DFT results

Crystal	Space group	Theory	Result	measured
Al4GeO8	C2/m	AFQMC on the volume (with the RPA's size correction)	auxiliary-field QMC bulk modulus B 183 GPa; AFQMC atomic volume 9.95 Å^3/atom; ΔV/V (AFQMC − DFT) 0.7 %	-
PbGa2O4	Ama2	AFQMC on the volume (with the RPA's size correction)	auxiliary-field QMC bulk modulus B 66.7 GPa; AFQMC atomic volume 15.08 Å^3/atom; ΔV/V (AFQMC − DFT) -0.5 %	volume = 15.07 Å³/atom (diffraction)
Mg2GeSiN4	I-42m	AFQMC on the volume (with the RPA's size correction)	auxiliary-field QMC bulk modulus B 185.4 GPa; AFQMC atomic volume 11.10 Å^3/atom; ΔV/V (AFQMC − DFT) 0.5 %	-
Ba3AsN	Pm-3m	AFQMC on the volume (with the RPA's size correction and r2SCAN's curve)	auxiliary-field QMC bulk modulus B 45.2 GPa; AFQMC atomic volume 31.69 Å^3/atom	-
CMgN₂	R-3m	AFQMC on the volume (with the RPA's size correction)	auxiliary-field QMC bulk modulus B 95.5 GPa; AFQMC atomic volume 10.88 Å^3/atom; ΔV/V (AFQMC − DFT) 0.2 %	-
scheelite-type BaMoO₄	-	AFQMC on the volume (with the RPA's size correction)	auxiliary-field QMC bulk modulus B 71.1 GPa; AFQMC atomic volume 16.50 Å^3/atom; ΔV/V (AFQMC − DFT) -1.6 %	bulk modulus = 56 GPa (scheelite, high-pressure synchrotron powder X-ray diffraction), volume = 16.67 Å³/atom (298 K, diffraction)
AsCdLi	P4/nmm	AFQMC on the volume (with the RPA's size correction)	auxiliary-field QMC bulk modulus B 40.9 GPa; AFQMC atomic volume 20.59 Å^3/atom; ΔV/V (AFQMC − DFT) -1.7 %	-
AlN₇O₂RaSi₅	P1	AFQMC on the volume (with the RPA's size correction)	auxiliary-field QMC bulk modulus B 166.9 GPa; AFQMC atomic volume 12.30 Å^3/atom; ΔV/V (AFQMC − DFT) 0.1 %	-
Cd₂P₂Sr	P-3m1	AFQMC on the volume (with the RPA's size correction)	auxiliary-field QMC bulk modulus B 65.1 GPa; AFQMC atomic volume 23.59 Å^3/atom; ΔV/V (AFQMC − DFT) -1.7 %	-
CN₂O₂Y₂	P6₃/mmc	AFQMC on the volume (with the RPA's size correction and r2SCAN's curve)	auxiliary-field QMC bulk modulus B 128.9 GPa; AFQMC atomic volume 13.88 Å^3/atom	-
MgHgO2	R-3m	AFQMC on the volume (with the RPA's size correction)	auxiliary-field QMC bulk modulus B 92.2 GPa; AFQMC atomic volume 13.42 Å^3/atom; ΔV/V (AFQMC − DFT) 0.7 %	-
AlF₆LiRb₂	Fm-3m	AFQMC on the volume (with the RPA's size correction and r2SCAN's curve)	auxiliary-field QMC bulk modulus B 52 GPa; AFQMC atomic volume 12.97 Å^3/atom	-